[r2SCAN] Ni4GdSi [Cmmm]: E_form = -0.56 eV/atom
[HSE06] Ca3TeO6 [R-3]: calculated VBM–CBM gap = 4.96 eV
[HSE06 with spin-orbit coupling] Ag4Ba3As4 [Immm]: calculated VBM–CBM gap = 0.00 eV
[the RPA on the spins' coupling (on r²SCAN+U's orbitals)] CdCrO(PO4) [C2/c]: energy of antiparallel relative to parallel spins in the random phase approximation = -30 meV per magnetic atom, RPA superexchange coupling across one anion = -15.1 meV
[diffusion Monte Carlo on cohesion (with LDA's fixed nodes, against r²SCAN)] Al2BeSiN4 [Pmn2_1]: ΔE_coh (DMC − DFT) = 0.00 eV/atom
[r2SCAN] ordered In0.25Ga1.75O3 [P-1]: mass density = 6.04 g/cm³, energy relative to competing phases = 7 meV atom⁻¹, cohesive energy of the solid = 4.87 eV/atom
[r²SCAN+DMFT at 600 K with a fixed double counting, paramagnetic] Al4CoFe3 [P4/mmm]: energy gap from paramagnetic DMFT = 0.0 eV, largest DMFT instantaneous local moment m_inst along the spin quantisation axis = 1.88 Bohr magnetons, largest long-lived local moment of the paramagnet along a single axis from dynamical mean-field theory = 1.10 Bohr magnetons
[r²SCAN+rVV10] Hg4SeS3 [Pmn21]: total magnetic moment per atom = 0.00 μB/atom
[r2SCAN] In2GeTe [I-42d]: compression modulus = 43 GPa
[r2SCAN] (100)-oriented perovskite MoCaO3 surface: E_vac − EF = 3.71 eV
[r2SCAN] SnHg2SiP4 [I-4]: E_form = -0.06 eV/atom
[HSE06] SrZn2O3 [Cmc21]: calculated smallest valence-to-conduction band separation at the same k-point = 3.30 eV
[r2SCAN] CuTi5Sb2 [I4/mcm]: calculated VBM–CBM gap = 0.00 eV
[r2SCAN] CrFeO3 [R3c]: compression modulus = 224 GPa
[r²SCAN+rVV10] (201)-oriented Rh2CaO4 surface [Pnma]: γ_surf = 2.15 J m-2
[r2SCAN] (130)-oriented MnB surface [Cmcm]: E_vac − EF = 4.44 eV
[r2SCAN] (101)-oriented CoFe8 surface [I4/mmm]: E_vac − EF = 3.99 eV
[r²SCAN+U] Mn2(PO4)3 [R-3] (remark: the magnetic order is undecided): total magnetic moment per atom = 0.06 μB/atom
[r2SCAN] fcc Ge, nonmagnetic calculation: V/N = 19.1 Å³/atom; vs observed: Ge (Fd-3m): volume = 22.63 Å³/atom (diffraction)
[r2SCAN] CaPo [Fm-3m]: total magnetic moment per atom = 0.00 μB/atom
[r2SCAN] Ga2Cu3Sc [P6_3/mmc]: total magnetic moment per atom = 0.00 μB/atom
[HSE06] BiInS2 [P21/m]: E_form = -0.31 eV/atom
[r2SCAN] ordered Ga0.5Al0.5N [P3m1]: mass density = 4.75 g/cm³, energy relative to competing phases = 8 meV atom⁻¹, cohesive energy of the solid = 5.14 eV/atom
[r²SCAN+rVV10] (0001)-oriented InBiTe2 surface [R-3m]: γ_surf = 0.35 J m-2
[r2SCAN] GeAs2Te4 [R-3m]: V/N = 28.9 Å³/atom
[derived from diffusion Monte Carlo on cohesion (with LDA's fixed nodes) and from the RPA on formation and cohesion (on r²SCAN's orbitals)] Ca2SrSb2 [P-3m1]: amount by which the random phase approximation underestimates the cohesive energy = 0.11 eV/atom
[r2SCAN] PtTaSi [Pnma]: E_form = -0.76 eV/atom
[r2SCAN] Co2FeY2 [Cmce]: rigidity modulus = 26 GPa, tensile modulus = 71 GPa
[a test of r²SCAN+U's magnetic order (no splitting calculated)] monoclinic Mo3Gd2O12 (remark: not an altermagnet): average altermagnetic spin splitting (HSE06) = 0.000 eV
[r2SCAN] Zn2Si2As3P [C2]: rigidity modulus = 51 GPa, tensile modulus = 127 GPa
[r2SCAN] Sb3AsTe3 [R3m]: rigidity modulus = 19.2 GPa, tensile modulus = 47 GPa
[the RPA on a reaction (on r²SCAN's orbitals)] LaRu2Si [Cmcm]: random phase approximation (RPA) energy cost of separating out solid La = -0.04 eV per La atom